Ge$_{2}$Si [I4/mmm] was studied in DFT (PBEsol), where its calculated density equals 5.527 g cm⁻³, its mean nearest-neighbor separation equals 2.708 Å, its cell length a equals 3.207 Å, its c-axis length equals 10.13 Å and its closest interatomic contact involving silicon equals 2.708 Å.

the cesium iron telluride CsFeTe$_{2}$ [C2/c] was studied in DFT (PBE), where its calculated density equals 4.645 g cm⁻³, its mean nearest-neighbor separation equals 2.888 Å, its cell length a equals 8.396 Å, its b lattice parameter equals 13.46 Å, its c-axis length equals 6.014 Å and its angle between the a and c axes of the conventional cell equals 110.9 deg.

Within DFT (PBEsol), Fe$_{2}$TeSe [R-3m] (remark: doubtful) is found to have a calculated density of 8.417 g cm⁻³, a mean nearest-neighbor separation of 2.410 Å, a cell length a of 3.634 Å, a c-axis length of 16.47 Å and an average nearest-neighbor distance at the 6-coordinate Fe site of 2.516 Å.

Within r²SCAN+rVV10, GeBi$_{3}$InSe$_{7}$ [P3m1] is found to have a calculated density of 6.985 g cm⁻³, a mean nearest-neighbor separation of 2.815 Å, a cell length a of 4.073 Å, a c-axis length of 22.63 Å and an average nearest-neighbor distance at the 6-coordinate In site of 2.812 Å.

Within r2SCAN meta-GGA, Si3Ge5 [Pm] is found to have a calculated density of 4.281 g cm⁻³, a mean nearest-neighbor separation of 2.400 Å, a cell length a of 6.830 Å, a b lattice parameter of 3.945 Å, a c-axis length of 6.832 Å and an angle between the a and c axes of the conventional cell of 109.5 deg.

intermetallic FePt$_{2}$ [I4/mmm] was studied in DFT (PBE), where its calculated density equals 16.98 g cm⁻³, its mean nearest-neighbor separation equals 2.662 Å, its cell length a equals 2.749 Å, its c-axis length equals 11.54 Å and its average nearest-neighbor distance at the 12-coordinate Pt site equals 2.766 Å.

Within PBE+D3(BJ), Se [P3$_{1}$21] is found to have a calculated density of 5.419 g cm⁻³, a mean nearest-neighbor separation of 2.445 Å, a cell length a of 4.041 Å, a c-axis length of 5.134 Å and a closest interatomic contact involving selenium of 2.445 Å. In the lab, it shows a density of 4.81 g/cm³ (hexagonal chains, 298 K) and a = 4.364, c = 4.959 Å (gray, hexagonal).

orthorhombic SrSnO$_{3}$ [Pnma] was studied in DFT (PBE), where its calculated density equals 6.127 g cm⁻³, its mean nearest-neighbor separation equals 2.181 Å, its cell length a equals 5.819 Å, its b lattice parameter equals 8.191 Å, its c-axis length equals 5.785 Å and its closest interatomic contact involving tin equals 2.095 Å. Experimentally, it has a density of 6.434 g/cm³ (perovskite, from unit-cell volume) and a = 5.705, b = 8.068, c = 5.704 Å (powder XRD, on the paper's own axes).

VPt3SSe7 [P3m1] was studied in PBE+D3(BJ), where its calculated density equals 8.578 g cm⁻³, its mean nearest-neighbor separation equals 2.499 Å, its cell length a equals 3.695 Å, its c-axis length equals 19.99 Å and its average nearest-neighbor distance at the 6-coordinate V site equals 2.500 Å.

PbSiC$_{2}$ [P3m1] (P3m1 atomic arrangement with 25% mixed pairs) was studied in DFT (PBE), where its calculated density equals 7.471 g cm⁻³, its mean nearest-neighbor separation equals 2.017 Å, its cell length a equals 3.415 Å and its c-axis length equals 22.83 Å.

Within PBE+D3(BJ), the tungsten hafnium vanadium sulfide W$_{2}$HfVS$_{8}$ [Pmm2] is found to have a calculated density of 6.549 g cm⁻³, a mean nearest-neighbor separation of 2.405 Å, a cell length a of 3.219 Å, a b lattice parameter of 11.92 Å, a c-axis length of 5.640 Å and an average nearest-neighbor distance at the 6-coordinate Hf site of 2.499 Å.

ScSbSTe$_{2}$ [Cm] was studied in DFT (PBEsol), where its calculated density equals 5.469 g cm⁻³, its mean nearest-neighbor separation equals 2.745 Å, its cell length a equals 19.91 Å, its b lattice parameter equals 3.974 Å, its c-axis length equals 7.031 Å and its angle between the a and c axes of the conventional cell equals 97.56 deg.

the yttrium niobium oxide YNbO$_{4}$ [P2$_{1}$/c] was studied in DFT (PBEsol), where its calculated density equals 5.253 g cm⁻³, its mean nearest-neighbor separation equals 2.004 Å, its cell length a equals 5.810 Å, its b lattice parameter equals 4.955 Å, its c-axis length equals 5.764 Å and its angle between the a and c axes of the conventional cell equals 110.5 deg. Experiment gives YNbO4 (C2/c) a density of 5.52 g/cm³.

Within DFT (PBE), the molybdenum tungsten oxide MoWO$_{5}$ [Amm2] is found to have a calculated density of 6.338 g cm⁻³, a mean nearest-neighbor separation of 1.913 Å, a cell length a of 3.808 Å, a b lattice parameter of 3.886 Å, a c-axis length of 12.74 Å and an average nearest-neighbor distance at the 6-coordinate Mo site of 1.990 Å.

Within DFT (PBE), the sodium gallium bismuth iodide NaGaBiI [P6$_{3}$mc] is found to have a calculated density of 3.937 g cm⁻³, a mean nearest-neighbor separation of 2.899 Å, a cell length a of 5.388 Å, a c-axis length of 14.38 Å and an average nearest-neighbor distance at the 4-coordinate Na site of 3.235 Å.

Within DFT (PBEsol), the niobium chromium germanide NbCrGe [P3m1] is found to have a calculated density of 7.844 g cm⁻³, a mean nearest-neighbor separation of 2.525 Å, a cell length a of 3.031 Å, a c-axis length of 5.790 Å and an average nearest-neighbor distance at the 6-coordinate Ge site of 2.649 Å.

Within DFT (PBE), the yttrium rhenium rhodium silicide YReRh$_{2}$Si$_{2}$ [Cmmm] is found to have a calculated density of 9.041 g cm⁻³, a mean nearest-neighbor separation of 2.556 Å, a cell length a of 5.500 Å, a b lattice parameter of 9.884 Å, a c-axis length of 3.629 Å and an average nearest-neighbor distance at the 8-coordinate Rh site of 2.599 Å.

the lithium vanadium scandium oxide Li$_{2}$VScO$_{4}$ [P2/m] was studied in DFT (PBE), where its calculated density equals 3.727 g cm⁻³, its mean nearest-neighbor separation equals 2.092 Å, its cell length a equals 5.238 Å, its b lattice parameter equals 3.001 Å, its c-axis length equals 5.242 Å and its angle between the a and c axes of the conventional cell equals 110.0 deg.

Within DFT (PBE), Mg$_{6}$S$_{5}$Se [P3m1] is found to have a calculated density of 2.252 g cm⁻³, a mean nearest-neighbor separation of 2.474 Å, a cell length a of 4.064 Å, a c-axis length of 19.85 Å and an average nearest-neighbor distance at the 4-coordinate Mg site of 2.487 Å.

the titanium tin oxide TiSnO$_{4}$ [F-43m] was studied in DFT (PBEsol), where its calculated density equals 2.402 g cm⁻³, its mean nearest-neighbor separation equals 1.819 Å, its cell length a equals 8.607 Å and its average nearest-neighbor distance at the 4-coordinate Sn site equals 1.930 Å.

rhombohedral Ni3Se2 [R32] was studied in DFT (PBE), where its calculated density equals 7.240 g cm⁻³, its mean nearest-neighbor separation equals 2.381 Å, its cell length a equals 6.044 Å, its c-axis length equals 7.266 Å and its average nearest-neighbor distance at the 6-coordinate Se site equals 2.389 Å. In the lab, it shows a density of 7.287 g/cm³ (rhombohedral, X-ray density) and a = 6.015, c = 7.286 Å (diffraction).

Within DFT (PBE), TaSi4C5 [R3m] is found to have a calculated density of 5.211 g cm⁻³, a mean nearest-neighbor separation of 1.922 Å, a cell length a of 3.140 Å, a c-axis length of 39.57 Å and an average nearest-neighbor distance at the 4-coordinate Ta site of 2.076 Å.

the hafnium vanadium nitride HfVN$_{2}$ [P-6m2] was studied in DFT (PBE), where its calculated density equals 10.46 g cm⁻³, its mean nearest-neighbor separation equals 2.146 Å, its cell length a equals 2.968 Å, its c-axis length equals 5.355 Å and its average nearest-neighbor distance at the 6-coordinate V site equals 2.116 Å.

Within DFT (PBE), HgAlInTe$_{2}$Se$_{2}$ [C2] is found to have a calculated density of 5.599 g cm⁻³, a mean nearest-neighbor separation of 2.580 Å, a cell length a of 8.522 Å, a b lattice parameter of 11.95 Å, a c-axis length of 6.083 Å and an angle between the a and c axes of the conventional cell of 133.7 deg.

SnSi$_{2}$O$_{6}$ [C222] was studied in r2SCAN meta-GGA, where its calculated density equals 3.091 g cm⁻³, its mean nearest-neighbor separation equals 1.646 Å, its cell length a equals 5.188 Å, its b lattice parameter equals 9.555 Å, its c-axis length equals 5.870 Å and its average nearest-neighbor distance at the 4-coordinate Sn site equals 1.923 Å.

intermetallic Mn$_{9}$PtNi$_{2}$ [P4/mmm] was studied in DFT (PBEsol) (remark: not the ground state), where its calculated density equals 10.02 g cm⁻³, its mean nearest-neighbor separation equals 2.470 Å, its cell length a equals 3.552 Å, its c-axis length equals 10.60 Å and its average Mn-site bond length (first coordination sphere) equals 2.566 Å.

the neodymium vanadium oxide Nd$_{2}$V$_{2}$O$_{7}$ [Fd-3m] (-1.5% biaxial strain parallel to (001)) was studied in DFT (PBEsol), where its calculated density equals 6.579 g cm⁻³, its mean nearest-neighbor separation equals 1.987 Å, its shortest Nd–neighbor distance in the first coordination shell equals 2.176 Å, its distance from Nd to its farthest first-shell neighbor equals 2.176 Å and its strain perpendicular to the (001) plane equals 1.354 %.

the chromium cobalt oxide CrCoO$_{3}$ [R3c] was studied in DFT (PBE) (remark: not the ground state), where its calculated density equals 5.706 g cm⁻³, its mean nearest-neighbor separation equals 1.930 Å, its cell length a equals 4.885 Å, its c-axis length equals 13.43 Å and its average nearest-neighbor distance at the 6-coordinate Co site equals 1.957 Å.

Within DFT (PBEsol), the lead hafnium titanium oxide Pb$_{2}$HfTiO$_{6}$ [Fm-3m] is found to have a calculated density of 9.446 g cm⁻³, a mean nearest-neighbor separation of 2.141 Å, a cell length a of 8.031 Å and an average nearest-neighbor distance at the 6-coordinate Hf site of 2.063 Å.

EuCo3Ag2 [P6/mmm] was studied in DFT (PBEsol), where its calculated density equals 9.383 g cm⁻³, its mean nearest-neighbor separation equals 2.624 Å, its cell length a equals 5.053 Å, its c-axis length equals 4.357 Å and its average nearest-neighbor distance at the 18-coordinate Eu site equals 3.197 Å.

Pb8S3Se5 [C2/m] was studied in r2SCAN meta-GGA, where its calculated density equals 7.854 g cm⁻³, its mean nearest-neighbor separation equals 3.026 Å, its cell length a equals 14.95 Å, its b lattice parameter equals 8.628 Å, its c-axis length equals 7.473 Å and its angle between the a and c axes of the conventional cell equals 109.5 deg.

Within DFT (PBEsol), the magnesium zinc oxide MgZnO$_{2}$ [P3m1] (P3m1 atomic arrangement with 17% mixed pairs) is found to have a calculated density of 4.269 g cm⁻³, a mean nearest-neighbor separation of 1.971 Å, a cell length a of 3.261 Å and a c-axis length of 15.42 Å.